Computed values

Q: What does PBEsol give for orthorhombic Co3Rh2 (Fmmm) (under an applied pressure of 2.5 GPa)?
A: The volume per atom is 12.0 Å^3/atom.

Task: estimate the r2SCAN+D4 result for monoclinic C14H10N2 (P21/c).
Answer: volume per atom 9.0 Å^3/atom
In the lab, it shows a volume of 9.51 Å³/atom (296 K, diffraction).

Task: estimate the rVV10 result for triclinic C2H8Cl2N4S2Zn (P-1).
Answer: volume per atom 13.0 Å^3/atom

Q: What does r2SCAN give for tetragonal Ag3CrTe4 (P-42m)?
A: The net magnetic moment μ is 0.17 μ_B/atom.

Q: What does r2SCAN give for trigonal CdMg3Se8Zn4 (P3m1)?
A: The harmonic mean of the directional hole effective masses is 0.508 m_e.

Q: What does HSE06 give for trigonal As2Cd2CsK (P3m1) (with the lattice vectors of CsKPb2As2)?
A: The computed E_gap is 0.00 eV.

Task: estimate the HSE06 result for LaIrIn2 (Cmcm).
Answer: computed E_gap 0.00 eV

Task: estimate the PET-OMAD-S (machine-learned potential) result for cubic B3CZr4 (Pm-3m).
Answer: bulk modulus 168 GPa

Task: estimate the HSE06 result for Sr2FeNbO6 (C2/m) (remark: not the ground state; doubtful).
Answer: computed E_gap 2.79 eV
In experiments on Sr2FeNbO6 (cubic double perovskite, Fm-3m), the band gap is 2.06 eV.

Q: What does MACE-MPA-0 (machine-learned potential) give for trigonal BiIn4 (P-3m1)?
A: The shear modulus (VRH average) is 3.74 GPa, the isotropic Young's modulus in the Voigt–Reuss–Hill (VRH) scheme is 10.80 GPa, the C11 is 39.44 GPa, the C12 is 31.95 GPa, the C13 is 25.85 GPa and the C33 is 41.83 GPa.

Task: estimate the LDA result for trigonal Ga2Mg2S2Se3 (P-3m1).
Answer: computed E_gap 0.57 eV

Q: What does LDA give for CoCuAuNi2 (P4mm) (-0.8% biaxial strain in the (001) plane)?
A: The net magnetic moment μ is 0.48 μ_B/atom.

Task: estimate the r2SCAN result for rutile molybdenum dioxide.
Answer: electronic DOS in a window of about ±0.2 eV centered on the Fermi energy 0.205 states/eV per atom, spin polarization near the Fermi level 100 % and max. atomic spin moment m_s 1.364 μB

Q: What does rev-vdW-DF2 give for tetragonal Au3InSn2 (P4mm)?
A: The volume per atom is 22.0 Å^3/atom.

Q: What does optPBE-vdW give for monoclinic GeRu (C2/m) (with the lattice vectors of CoGe)?
A: The electronic DOS in a window of about ±0.2 eV centered on the Fermi energy is 0.771 states/eV per atom.

Q: What does SevenNet-l3i5 (machine-learned potential) give for hexagonal In2Pu (P6/mmm) (remark: not the ground state)?
A: The lowest q = 0 optical phonon frequency ν_opt (minus sign if imaginary) is -41.23 cm⁻¹.

Task: estimate the PBEsol result for orthorhombic Mo3Nb2Ti (Cmmm) (biaxially strained by +1.5% in the (010) plane).
Answer: volume per atom 16.1 Å^3/atom

Task: estimate the HSE06 result for cubic In2Pd (Fm-3m).
Answer: volume per atom 21.9 Å^3/atom

Task: estimate the PBEsol result for orthorhombic GeLi8O8Sn (Amm2) ([010], [001] shear strain component = +3%).
Answer: conduction-band effective mass 0.58 m_e

Task: estimate the PBEsol result for monoclinic AlLaO9Y4 (Cm).
Answer: volume per atom 13.5 Å^3/atom

Task: estimate the PET-OMAD-S+D3(BJ) (machine-learned potential) result for rhombohedral BaCaSeTe (R3m).
Answer: volume per atom 31.6 Å^3/atom

Q: What does r2SCAN give for hexagonal AlB2N3 (P63mc)?
A: The volume per atom is 7.4 Å^3/atom.

Q: What does SevenNet-l3i5 (machine-learned potential) give for cubic Co4Fe8Ge3Pb (P-43m)?
A: The longitudinal wave velocity of the polycrystalline aggregate is 4.168 km s⁻¹, the polycrystalline shear wave velocity is 1.743 km s⁻¹ and the elastic Debye temperature θ_D is 253.3 K.

Task: estimate the r2SCAN result for hexagonal CoHf3Sb2Sc3 (P-62m).
Answer: enthalpy of formation -0.60 eV atom⁻¹

Q: What does BEEF-vdW give for monoclinic Al2PtTi (P21/m)?
A: The electronic DOS in a window of about ±0.2 eV centered on the Fermi energy is 0.548 states/eV per atom.

Q: What does TM give for monoclinic C3H6N6O5 (P21/c) (under an applied pressure of 3 GPa)?
A: The computed E_gap is 1.99 eV.

Task: estimate the RPA@r2SCAN result for tetragonal BaO2Sr (P4/mmm).
Answer: enthalpy of formation -2.87 eV atom⁻¹

Q: What does PBEsol give for rhombohedral B4GaP5 (R3m)?
A: The electronic DOS in a window of about ±0.2 eV centered on the Fermi energy is 0.106 states/eV per atom.

Q: What does r2SCAN give for monoclinic Cd3Se5Sn3Te (C2/m) (with the lattice vectors of Pb3Sn3Se5Te)?
A: The nearest-neighbor distance averaged over all atoms is 2.892 Å and the average Cd-site bond length (6 nearest neighbors) is 3.089 Å.

Q: What does mTASK give for 2H-CuAlO2 (P63/mmc) (+2.4% uniaxial strain along [11-20], other dimensions held)?
A: The conduction-band effective mass is 0.72 m_e.

Q: What does PET-MAD-S 1.6 (machine-learned potential) give for Pb2SnSiSb4 (I-4)?
A: The volume per atom is 28.0 Å^3/atom.

Q: What does LDA give for monoclinic Au6CuFe2 (C2/m)?
A: The net magnetic moment μ is 0.71 μ_B/atom.